Computed values

WMo7N8 in P2/m, +2% uniaxial strain along [100] by MACE-MPA-0 (machine-learned potential) → volume 10 Å³/atom
MgGeN2 in P3m1 by r²SCAN → bulk modulus 144 GPa
B1 LiBr by r²SCAN → volume 21 Å³/atom; vs observed: volume 20.81 Å³/atom (diffraction)
ZnCdSe2 in P63mc by Stillinger-Weber (force field) → volume 25 Å³/atom